We ran r2SCAN on thortveitite-type Co2P2O7 and found that its mean atomic volume is 10.8 A^3/atom. Experiment gives Co2P2O7 (C2/m) a volume of 11.36 Å³/atom (298 K, diffraction). We ran SevenNet-0 (machine-learned potential) on Sn4Ge4SeSTe6 (P-1) and found that its mean atomic volume is 28.5 A^3/atom. We ran PBEsol on BaCaZn (C2/m) and found that its mean atomic volume is 36.6 A^3/atom. When Cs2CaZn2Se4 (C2/m) is calculated with HSE06, the mean atomic volume is 30.3 A^3/atom. We ran r2SCAN+D3(BJ) on Sn4GeSSe9 (Cm) and found that its mean atomic volume is 25.3 A^3/atom. When VGaO3 (Cmcm) is calculated with r2SCAN (remark: not the ground state), the mean atomic volume is 10.1 A^3/atom. When CaCoO2 (Cmmm) is calculated with r2SCAN+rVV10, the mean atomic volume is 11.8 A^3/atom. When NaLi2AsO4 (Pmn21) is calculated with HSE06, the mean atomic volume is 11.5 A^3/atom. When Mg2AuSn (P4/mmm) is calculated with PBEsol, the mean atomic volume is 20.4 A^3/atom. When K4Li3AgSe4 (I-42m) is calculated with PBEsol, the mean atomic volume is 24.2 A^3/atom. When TiTaW2 (Imm2) is calculated with r2SCAN, the mean atomic volume is 16.5 A^3/atom. We ran LAK on GaSiO3 (P-31m) and found that its mean atomic volume is 11.7 A^3/atom. When V7Si (I4/mmm) is calculated with MACE-MPA-0 (machine-learned potential), the mean atomic volume is 13.1 A^3/atom. When La2Rh2In (P4/mbm) is calculated with PBEsol, the mean atomic volume is 22.5 A^3/atom. When Zn3CdHg6S4Te6 (Pm) is calculated with SG4, the mean atomic volume is 28.6 A^3/atom. We ran r2SCAN on LiGeBiTe3 (P3m1) and found that its mean atomic volume is 29.0 A^3/atom. When Cs2PtF4Cl2 (I4/mmm) is calculated with r2SCAN, the mean atomic volume is 22.8 A^3/atom. When CsNa5Bi2 (P3m1) is calculated with PET-MAD-S 1.6+D3(BJ) (machine-learned potential), the mean atomic volume is 35.7 A^3/atom. When Ca6SeS5 (C2/m) is calculated with PET-OMat-S (machine-learned potential), the mean atomic volume is 23.9 A^3/atom. When U2TlSe6 (Immm) is calculated with PBEsol, the mean atomic volume is 25.5 A^3/atom. In the lab, U2TlSe6 (Immm) shows a volume of 26.97 Å³/atom (100 K, diffraction). We ran PBEsol on PtNiGe (P4/nmm) and found that its mean atomic volume is 13.4 A^3/atom. We ran PET-OMat-S (machine-learned potential) on Mn2TiS4 (C2/m) and found that its mean atomic volume is 16.2 A^3/atom. We ran HSE06 on Sn2SiSeS3 (Cm) and found that its mean atomic volume is 29.0 A^3/atom. When Rb8SeSTe2 (P2/m) is calculated with r2SCAN, the mean atomic volume is 46.6 A^3/atom. We ran MACE-MPA-0 (machine-learned potential) on ZnAl5 (P2/m) and found that its mean atomic volume is 16.3 A^3/atom. We ran PET-MAD-S 1.6 (machine-learned potential) on CaVB4 (P6/mmm) and found that its mean atomic volume is 9.7 A^3/atom. When Cu2SiSeTe2 (Cmc21) is calculated with PET-OMat-S+D3(BJ) (machine-learned potential), the mean atomic volume is 23.6 A^3/atom. When TlSe-type InGaTe2 (I4/mcm) is calculated with MS1, the mean atomic volume is 30.3 A^3/atom. When AlIn5P2As3Sb (Pm) is calculated with PET-OMAD-S (machine-learned potential), the mean atomic volume is 27.2 A^3/atom. We ran MACE-MPA-0 (machine-learned potential) on MnFeB3 (Cmcm) and found that its mean atomic volume is 7.4 A^3/atom. We ran MACE-MPA-0 (machine-learned potential) on rhombohedral In2O3 and found that its mean atomic volume is 13.2 A^3/atom. In experiments on In2O3 (R-3c), the volume is 12.61 Å³/atom (diffraction). When pyrite-type PbO2 is calculated with MACE-MPA-0 (machine-learned potential), the mean atomic volume is 13.6 A^3/atom. Experimentally, PbO2 (P42/mnm) has a volume of 13.88 Å³/atom (diffraction).